FeRuIrGe (space group #129) by r2SCAN -> maximum on-site magnetic moment 3.33 μB, magnetization 0.99 T, magnitude of the spin polarization at the Fermi level 57 %, min(E$_{non}$-FM) − E$_{FM}$ 32 meV per magnetic atom
B-Nb$_{2}$O$_{5}$ by PBEsol -> cell volume per atom 12 Å³ per atom [experiment: volume = 11.91 Å³/atom (diffraction)]
LaY$_{3}$N$_{4}$ (110) surface (space group #31) by r2SCAN -> surface energy σ 1.1 J/m2
Ti$_{8}$SnO (001) surface (space group #20) by PBEsol -> surface energy σ 1.9 J/m2
Sr$_{2}$GeO$_{4}$ (space group #70) by r2SCAN -> theoretical density 4.61 g cm⁻³, cohesive energy (E$_{coh}$) 5.41 eV/atom
CuTiTaO$_{5}$ (space group #12) by HSE06 -> calculated E$_{gap}$ 2.2 eV
SnGe$_{4}$O$_{9}$ (13-1) surface (space group #5) by r2SCAN (remark: may be polar) -> surface energy σ 0.8 J/m2
RbKF2 (space group P63/mmc) by r2SCAN+rVV10 -> calculated lowest direct bandgap 6.48 eV
Al$_{2}$Si$_{34}$C$_{35}$O (space group #25) by HSE06 -> calculated E$_{gap}$ 2.1 eV
Fe$_{4}$CoBi$_{2}$ (space group #140) by r2SCAN -> theoretical density 9.61 g cm⁻³, decomposition energy (negative if stable) 348 meV per atom, cohesive energy (E$_{coh}$) 3.72 eV/atom, N(E$_{F}$) 0.72 per eV per atom
Cu$_{24}$As$_{7}$PoS$_{31}$I (space group #8) by r2SCANh -> E$_{f}$ -0.3 eV/atom
ReAsTeO$_{7}$ (space group #7) by r2SCAN+rVV10 -> bulk modulus B 26 GPa
LaPrF6 (space group P321) by r2SCAN -> cell volume per atom 13 Å³ per atom
HoGa2 (space group P6/mmm), (0001) surface by r2SCAN -> surface energy σ 1.6 J/m2
Ir3Ge7-type Mo$_{3}$Sb$_{7}$, spin-unpolarized by r2SCAN -> theoretical density 8.51 g cm⁻³, cohesive energy (E$_{coh}$) 3.47 eV/atom, N(E$_{F}$) 0.90 per eV per atom
NaLiMg2Zn2Al2Te8 (space group P-4) by r2SCAN -> bulk modulus B 37 GPa
BaRuRhGe$_{2}$ (001) surface (space group #119), sites: 1 by RPA, on RPBE's structures -> ΔE_H* (RPA) 0.00 eV, CO adsorption energy (RPA) -0.48 eV, RPA adsorption energy of H relative to that of CO 0.48 eV
As$_{4}$Se$_{3}$ (space group #62) by r2SCAN+rVV10 -> cell volume per atom 28 Å³ per atom
La15ReO16Se4S8 (space group Pmm2) by HSE06 -> calculated E$_{gap}$ 2.5 eV
Ti2Re (space group P-3m1) by RPA on RPBE's orbitals, for r2SCAN's lowest face -> RPA surface energy 2.59 J/m2
AlVO$_{4}$ (010) surface (space group #63) by r2SCAN+rVV10 -> surface energy σ 0.9 J/m2
In8Ga3AlAs12 (space group I-4) by HSEsol -> cell volume per atom 26 Å³ per atom
CdSiTe$_{3}$ (space group #122), tellurium-site vacancy by the study of a defect in DD-RSH-CAM (with r2SCAN+rVV10's lattice and size correction) -> DD-RSH-CAM donor ionization energy 1.62 eV
C$_{4}$H$_{4}$I$_{2}$ (space group #2) by r2SCAN+rVV10 -> theoretical density 3.13 g cm⁻³, decomposition energy (negative if stable) 298 meV per atom, cohesive energy (E$_{coh}$) 4.14 eV/atom
K$_{3}$Sc$_{10}$S$_{15}$ (space group #12) by r2SCAN -> theoretical density 2.75 g cm⁻³, decomposition energy (negative if stable) 24 meV per atom, cohesive energy (E$_{coh}$) 5.23 eV/atom, N(E$_{F}$) 0.29 per eV per atom
Pt$_{27}$Cu$_{5}$ (space group #139) by r2SCAN -> E$_{f}$ -0.1 eV/atom
LiMg2Al5Te10 (space group I-4) by derived from HSE06, and from the study of doping limits (r2SCAN+rVV10, against HSE06's band edges) -> separation of the n-type and p-type Fermi-level pinning energies 0.63 eV
LiPb3SiSe4Br3 (space group P63), As on Se's site by the study of a defect (r2SCAN, along one configuration coordinate) -> HR factor of the defect 16.7
CsBa$_{2}$Sr$_{2}$Ca$_{2}$H$_{5}$S$_{4}$ (space group #139) by r2SCAN -> E$_{f}$ -1.5 eV/atom
V4Mo3Tc (space group I4/mmm), (104) surface by r2SCAN -> vacuum work function 4.0 eV
CsLaIr$_{4}$Si$_{4}$ (space group #123) by r2SCAN -> E$_{f}$ -0.8 eV/atom
LiZn$_{2}$InTe$_{4}$ (space group #121) by HSE06 -> calculated lowest direct bandgap 2.26 eV, calculated band gap in the presence of spin-orbit coupling 1.95 eV